DFT results

Compound; Symmetry; System; Functional; Remark; Result; experimental value
Zr5S4; I4/m, No. 87; -; LDA; -; average DOS within approximately ±0.2 eV of the Fermi level 0.736 states/eV per atom; -
VCdBr4; C2/m, No. 12; spins parallel; DSH; -; calculated energy gap 4.15 eV; -
gamma-TaNO; -; +2.25% shear strain between [100] and [010]; CHGNet 0.3.0 (machine-learned potential); -; "strain energy per atom 0.715 meV atom⁻¹; shear stress τ 0.780 GPa"; -
Fe2Ni7; P-62m, No. 189; -; PBEsol; -; "average DOS within approximately ±0.2 eV of the Fermi level 0.922 states/eV per atom; near-E_F spin polarization -60.06 %; highest spin moment of any atom 2.625 μ_B"; -
C6H10S2; P21/c, No. 14; -; HISS; -; CBM effective mass 0.80 m₀; -
In8Se3; R-3m, No. 166; -; r²SCAN+rVV10; -; volume 26.1 A^3/atom; -
Li2Y2SiS6; Cc, No. 9; -; HSE06; -; formation energy per atom -1.62 eV per atom; -
CrIBr2; C2; spins ferromagnetic; r²SCAN+rVV10; -; formation energy per atom -1.18 eV per atom; CrIBr2 (phase not stated): formation enthalpy = -79 kcal/mol (298 K)
Mg2NbN3; Cmce, No. 64; -; PET-OMat-S (machine-learned potential); -; softest optical mode frequency at q = 0 (negative if unstable) -158.2 cm-1; -
SnHfS2Se2; -; 2D slab; PBEsol; without LO-TO splitting; maximum zone-center phonon frequency (no LO-TO splitting) 314 cm-1; -
L10 VIr; P4/mmm, No. 123; -; BLYP; -; volume 14.4 A^3/atom; volume = 14.00 Å³/atom (diffraction)
CrMnCu6; P4/mmm; -; PET-OMat-S (machine-learned potential); not the ground state; volume 12.6 A^3/atom; -
Co6BSnPb; P4/nmm, No. 129; -; mTASK; -; total magnetic moment per atom 1.02 μB per atom; -
In3GaAs2Sb2; Amm2; +2% biaxial strain in the (010) plane; r²SCAN; -; "a-axis length 4.482 Å; cell length b 8.723 Å; lattice parameter c 12.73 Å; ρ 5.389 g/cc; nearest-neighbor distance averaged over all atoms 2.657 Å; min. In–1NN distance 2.659 Å"; -
Cr5Cu; P4/mmm, No. 123; -; LDA; doubtful: it includes the strain energy of another functional's geometry; formation energy per atom 0.22 eV per atom; -
Zr2Ti3Cr; R-3m, No. 166; -; LDA; -; "average DOS within approximately ±0.2 eV of the Fermi level 1.673 states/eV per atom; near-E_F spin polarization -21.31 %; highest spin moment of any atom 1.136 μ_B"; -
CuCa2GaTe4; I-42m, No. 121; -; vdW-DF-cx; -; CBM effective mass 0.17 m₀; -
C14H26PdO6; P-1; -; LDA+U; -; calculated energy gap 2.40 eV; -
magnesium boron nitride (Mg3BN3); P4/mmm, No. 123; -1% biaxial strain in the (001) plane; TASK; -; 50th-percentile optical transition energy 9.301 eV; -
TiZrBi; P4/nmm, No. 129; on the lattice of ScZrBi; r²SCAN; -; "average DOS within approximately ±0.2 eV of the Fermi level 1.402 states/eV per atom; C11 35.91 GPa; C12 45.33 GPa; C13 37.80 GPa; C33 120.7 GPa; C44 9.50 GPa"; -
Ba3SrGe2O8; Amm2, No. 38; -; rigid-ion Morse (force field); -; "isotropic shear modulus μ (Hill approximation) 47.96 GPa; VRH Young's modulus 125.5 GPa; VRH Poisson's ratio 0.309; v_L (polycrystal) 5.196 km/s; speed of sound (shear waves, polycrystal) 2.734 km/s; θ_D from elastic constants 375.1 K"; -
CrFe5Al2; I4/mmm; -1.2% uniaxial strain along [001]; PET-OMat-S (machine-learned potential); -; "strain energy per atom 0.909 meV atom⁻¹; tension-positive uniaxial stress -2.202 GPa"; -
PbZn4S3Te2; I4/mmm, No. 139; on the lattice of PbCd4S3Te2; r²SCAN; -; average DOS within approximately ±0.2 eV of the Fermi level 0.171 states/eV per atom; -
C5H10N2O6; P21, No. 4; -; r²SCAN+D3(BJ); -; "cell length b 6.861 Å; lattice parameter c 8.976 Å; ρ 1.616 g/cc; nearest-neighbor distance averaged over all atoms 1.087 Å; cell angle beta (conventional cell) 95.00 degrees; min. O–1NN distance 0.992 Å"; a = 6.641, b = 6.916, c = 9.05 Å (80 K, X-ray diffraction, on the paper's own axes)
copper aluminate spinel; -; -0.5% uniaxial strain along [001]; MVS; -; "average DOS within approximately ±0.4 eV of the Fermi level 0.415 states/eV per atom; near-E_F spin polarization -99.56 %; highest spin moment of any atom 0.672 μ_B"; -
MgTi2C; R3m, No. 160; -; rev-vdW-DF2; doubtful: it includes the strain energy of another functional's geometry; formation energy per atom -0.50 eV per atom; -
Fe6CSi2; P-62m, No. 189; spins ferromagnetic; r²SCAN+rVV10; doubtful: it includes the strain energy of another functional's geometry; formation energy per atom -0.13 eV per atom; -
SnCdSe2; -; 2D slab; PBEsol; doubtful; ionization energy 5.01 eV; -
ScTe2; Immm, No. 71; +1.5% uniaxial strain along [010]; HSE06; -; calculated energy gap 0.00 eV; -
TiNi2Si6; Immm, No. 71; -1% biaxial strain in the (010) plane; MACE-MPA-0 (machine-learned potential); -; volume 14.0 A^3/atom; -
Rb8SeSTe2; P2/m, No. 10; -; r²SCAN50; -; calculated lowest direct band-gap energy E_dir 4.641 eV; -
V3Ta5; P4/mmm, No. 123; -; BLYP; -; average DOS within approximately ±0.2 eV of the Fermi level 1.613 states/eV per atom; -